## α-quartz SiO2 [P3221], (0001) surface, 9.1 Å film
PBEsol results
ionization potential (IP): 8.40 eV
experiment: SiO2 (amorphous): ionisation energy 9.4 eV

## hcp metallic lithium (0001), 15.0 Å thick film
PBEsol results
average nearest-neighbor distance: 2.985 Å
slab thickness between the outermost nuclei: 12.20 Å
minimum interatomic distance: 2.960 Å

## C1 Hf1 N1 Nb1 (112̄0) [P3m1, trigonal], 7.7 Å thick film
PBEsol results
average nearest-neighbor distance: 2.124 Å
slab thickness between the outermost nuclei: 6.186 Å
minimum interatomic distance: 2.023 Å

## zinc metasilicate (ZnSiO₃) [C2/m, monoclinic], (001) face, 16.6 Å thick film
PBEsol results
surface energy γ: 0.76 J m-2

## titanium orthosilicate (TiSiO₄) [Cmmm, orthorhombic], Ag(Si) defect, substituted fraction x = 1/4
r²SCANh results
calculated width of the largest electronic gap close to EF: 1.097 eV
calculated energy gap between occupied and unoccupied states: 0.000 eV

## Al1 As3 In4 P2 [C2, monoclinic]
PET-OMAD-S (machine-learned potential) results
bulk modulus B: 61 GPa

## Bi2Te3 [R-3m]
PET-MAD-S 1.6+D3(BJ) (machine-learned potential) results
Voigt–Reuss–Hill shear modulus: 15.73 GPa
Young's modulus (Voigt–Reuss–Hill average): 39.80 GPa
C11: 56.45 GPa
C12: 16.78 GPa
C13: 19.10 GPa
C33: 36.06 GPa
experiment: shear modulus 18 GPa (polycrystal, 300 K, resonant ultrasound), Young's modulus 47 GPa (polycrystal, 300 K, resonant ultrasound), C11 68.5 GPa (280 K, ultrasound), C12 21.8 GPa (280 K, ultrasound), C13 27.04 GPa (single crystal, 300 K, sound velocity), C33 47.68 GPa (single crystal, 300 K)

## Ba1 Ca1 O6 Ru2 [Fm3̄m, cubic]
PBE results
magnetization M: 0.37 μ_B/atom

## Fe1 Ga1 N1 Ni2 [P4/mmm, tetragonal]
PET-OMat-S (machine-learned potential) results
volume per atom: 10.8 A^3/atom

## AgCuO2 [C2/m], (010) surface, 7.1 Å film
LDA results
calculated bandgap energy: 0.00 eV

## PtNiGeSi [Pmn21]
PET-OMat-S (machine-learned potential) results
volume per atom: 14.6 A^3/atom

## Al1 As2 Ga10 In1 P10 [P1, triclinic], neutral Pᵢ defect, vs. pure elements, 24 atoms/cell
PBEsol results
remark: doubtful
ΔEf: 2.40 eV

## layered hexagonal aluminum nitride, Ga(Al) defect, substituted fraction x = 1/16
PBEsol results
substitutional energy: 2.29 eV

## gamma-aluminium hydride (010), 11.0 Å thick film
PBE results
conduction band minimum below the vacuum level: 3.36 eV

## δ-gallium(II) selenide, Zn(Ga) defect (site 4 of 4), substituted fraction x = 1/24
PBE+D3(BJ) results
remark: doubtful
net spin magnetisation per cell: 0.122 μB
maximum site-projected spin moment: 0.013 μB

## epsilon-cobalt monosilicide (001), 11.0 Å thick film
LDA results
remark: doubtful: it includes the strain energy of another functional's geometry
surface energy γ: 2.38 J m-2

## As1 Ga2 P1 (112̄0) [P3m1, trigonal], 5.9 Å thick film
HSE06@PBE results
ionization potential (IP): 5.84 eV

## gallium germanium telluride (GaGeTe) [R3̄m, rhombohedral], ultrathin sheet, 2 monolayers
HSE06 results
conduction band minimum below the vacuum level: 3.81 eV

## C2 Ge1 Si1 [P3m1, trigonal], neutral Siᵢ defect, vs. pure elements, 36 atoms/cell
r2SCAN results
ΔEf: 10.74 eV

## ferrous selenide (FeSe) [P6₃/mmc, hexagonal], (101̄0) face, 12.9 Å thick film
LDA results
average DOS within approximately ±0.2 eV of the Fermi level: 1.176 states/eV per atom
DOS spin polarization near EF: -39.18 %
maximum site-projected spin moment: 2.014 μB

## lead(II) telluride (PbTe), ultrathin sheet
PBEsol results
ionization potential (IP): 4.51 eV

## 3C-silicon carbide (110) [F4̄3m, cubic], slab thickness 7.8 Å, H-passivated
RPBE+D3 results
conduction band minimum below the vacuum level: 2.93 eV

## Al3 As2 Bi1 (100) [I4̄m2, tetragonal], 8.3 Å thick film
RPBE results
conduction band minimum below the vacuum level: 3.87 eV

## In3Ga3Se4S2, sheet
LDA results
enthalpy of mixing from the two-dimensional end members In₃Se₂S and Ga₃Se₂S of the same structure type: 18.31 meV per atom